Simulation summary

trigonal BaLi2MgO8V2 in P-3, #147 by PBEsol -> static dielectric constant ε0 10.6
chromatite (CaCrO4) by PBEsol -> V/N 13.5 Å^3/atom; vs experiment: volume = 13.89 Å³/atom (diffraction)
monoclinic NbO6SnTa in Cm, #8, +0.5% isotropic strain within the (001) plane by SevenNet-l3i5 (machine-learned potential) -> softest optical mode frequency at q = 0 (negative if unstable) -77.61 cm⁻¹
Fe2PdPt in I-4m2 by BEEF-vdW -> N(E) within ~0.4 eV of EF 0.964 states/eV per atom, spin polarisation in the vicinity of the Fermi level -69.24 %, highest spin magnetic moment among all atomic sites 2.995 μB, excess enthalpy over a mechanical mixture of I41/amd FePt and I41/amd FePd -9.671 meV per atom